Compound, Space group, System, Theory, Remark, Result, observed
ScAlAs2, R-3m, -, DFT-PBE, -, enthalpy of formation -0.71 eV/atom, -
L10 iron platinum, P4/mmm, -, DFT-PBEsol, -, net magnetic moment μ 1.60 μB per atom, net moment = 1.7 μB/atom
VTaC2, P-6, -, r2SCAN+rVV10, -, atomic volume 10.9 A^3/atom, -
SnMgO2, P21/m, "neutral O vacancy (next to 3 Mg and 1 Sn), 32-atom cell, from the pure elements", PBE+D3(BJ), doubtful: it includes the strain energy of another functional's geometry, E_form 5.32 eV, -
Hf3CN2, C2/m, "Cl substituting for C, 1 in 5", PET-OMat-S (machine-learned potential), -, substitution energy E_sub 3.00 eV, -
indium monosulfide, P-6m2, "ε_biaxial = +3%, strain plane (0001)", PBE+D3(BJ), -, cell length a 3.987 Å; cell length c 15.72 Å, -
ZrHfSiGeO8, I-4m2, -, MACE-MPA-0 (machine-learned potential), -, enthalpy of formation -3.01 eV/atom, -
TiHf3S8, P2/m, -, DFT (LDA), doubtful: it includes the strain energy of another functional's geometry, enthalpy of formation -1.74 eV/atom, -
Si3C2Ge, C2, "(100) surface, 15.2 Å film", PW91, doubtful: the gap is so narrow that the bands may be crossed or inverted, calculated band gap 0.03 eV, -
tin monosulfide(010), Pnma, slab thickness = 4.0 Å, DFT-PBEsol, -, EA 3.97 eV, "SnS (Pnma): electron affinity = 3.65 eV (single crystal, 300 K, XPS and IPES)"
D023 HfAl3, I4/mmm, -, DFT-r2SCAN, -, electronic DOS in a window of about ±0.4 eV centered on the Fermi energy 0.258 states/eV per atom, -
titanium disulfide, P-3m1, "neutral V(Ti), in the sulfur-rich limit, using a cell of 27 atoms", DFT (LDA), doubtful: it includes the strain energy of another functional's geometry, E_form 2.67 eV, -